Simulation summary

Q: What does WC give for Heusler MnCo2Si ((001) in-plane biaxial strain of +1.6%)?
A: The net moment is 1.2 μB per atom.
Experimentally, unstrained MnCo2Si (L2_1 full Heusler, Fm-3m) has a saturation moment per atom of 1.268 μB (4 K, neutron diffraction).

Q: What does r2SCAN give for FeCo2Sn (No. 123) ((001) in-plane biaxial strain of -0.8%)?
A: The net moment is 1.5 μB per atom.
As measured, FeCo2Sn (Fm-3m) has a saturation moment per atom of 1.295 μB (film, 5 K, magnetometry).